Sb2Te3 (I4_1md, tetragonal) by r²SCAN (remark: doubtful: it relaxed to a cell whose proportions differ from the given one's by over 8%) -> average volume per atom 41.1 Å^3/atom [observed: Sb2Te3 (R-3m): volume 31.24 Å³/atom (diffraction)]
Li2Al2SeS3 (P1), P1 order with 58% unlike pairs by PBEsol (remark: doubtful: it relaxed to a cell whose proportions differ from the given one's by over 8%) -> harmonic mean of the directional hole effective masses 0.895 m₀, relative energy vs. C2 ordering 76.49 meV/atom
ordered Mg0.5Cd0.25Zn0.25O (Pm, monoclinic), uniaxial [100] strain of -0.8% by PBEsol -> lattice constant a 5.277 Å, lattice parameter b 3.338 Å, cell parameter along the c axis 5.833 Å, density ρ 4.693 g/cm3, ⟨dNN⟩ 1.988 Å, distance from magnesium to the closest atom in its first coordination shell 1.928 Å
BeSiAs2 (Amm2, orthorhombic) by PET-OMat-S (machine-learned potential) -> lowest optical phonon frequency at Γ (imaginary shown as negative) 78.50 cm-1